When Sr$_2$MnO$_3$ (space group Immm) is calculated with rMS-RPBEl (remark: doubtful: it includes the strain energy of another functional's geometry), the heat of formation is -2.27 eV atom⁻¹.

We ran DFT (PBEsol) on Li2SnPbBr6 (space group Pm) and found that its v$_L$ (polycrystal) is 1.863 km/s, its aggregate shear-wave velocity V$_S$ is 0.945 km/s and its elastic Debye temperature θ$_D$ is 99.96 K.

When HfCl4 (space group I-42m) is calculated with HSE06+D3 (remark: without LO-TO splitting), the highest Γ-point phonon frequency is 388 cm^-1.

We ran r2SCAN meta-GGA on MoIr3 (space group P63/mmc) (+2.4% biaxial strain in the (11-20) plane) (remark: without LO-TO splitting) and found that its highest Γ-point phonon frequency is 205 cm^-1.

We ran HSE06 hybrid DFT on NiAsS$_4$ (space group C2/m) (remark: doubtful: it includes the strain energy of another functional's geometry) and found that its heat of formation is -0.06 eV atom⁻¹.

We ran r2SCAN meta-GGA on Co$_2$GaGe (space group Fm$\bar{3}$m) and found that its softest optical mode frequency at q = 0 (negative if unstable) is 194.4 cm^-1.

When BaCu$_2$GeSe$_4$ (space group I222) (+1.5% biaxial strain in the (001) plane) is calculated with DFT (PBEsol), the softest optical mode frequency at q = 0 (negative if unstable) is -37.43 cm^-1.

When SrCaPt3Zn (space group R3m) (at 15 GPa) is calculated with AM05, the D(E) averaged from about 0.2 eV below to about 0.2 eV above E$_F$ is 0.254 states/eV per atom.

We ran r2SCAN meta-GGA on CaLa$_2$Ga$_3$ (space group P4/mmm) (-1.2% uniaxial strain along [001]) and found that its D(E) averaged from about 0.2 eV below to about 0.2 eV above E$_F$ is 0.647 states/eV per atom, its strain energy E$_s$ is 0.185 meV/atom and its stress along the uniaxial loading direction (positive for tension) is -0.499 GPa.

We ran HISS on Ni$_5$Sn (space group Cmmm) (remark: doubtful: the cell isn't fully relaxed) and found that its D(E) averaged from about 0.4 eV below to about 0.4 eV above E$_F$ is 0.251 states/eV per atom, its near-E$_F$ spin polarization is -7.65 % and its maximum local spin moment is 0.970 μB.

We ran DFT (PBEsol) on RuCuAl2 (space group Fm-3m) and found that its C44 is 112.2 GPa and its ν$_{VRH}$ is 0.356.

We ran DFT-LDA on Hg4SSeTe2 (space group P3m1) and found that its volume is 29.7 Å³/atom.

We ran TASK on BaSiO$_3$ (space group R$\bar{3}$m) (-4.5% uniaxial strain along [1-100]) and found that its theoretical E$_{gap}$ is 5.81 eV.

We ran DFT (PBEsol) on CaZnSi (space group P4/nmm) (remark: doubtful) and found that its ρ$_c$ (phonon-limited, 300 K) is 162.1 micro-ohm cm.

When FeSi-type RuGe (+2.25% biaxial strain in the (111) plane, other dimensions held) is calculated with HSE06 hybrid DFT, the theoretical E$_{gap}$ is 0.59 eV. As measured, unstrained RuGe (B20 cubic, P213) has a band gap of 0.15 eV (ceramic, electrical resistivity).

We ran PET-OMat-S (machine-learned potential) on Mn3Ni (space group Pm-3m) and found that its volume is 11.3 Å³/atom.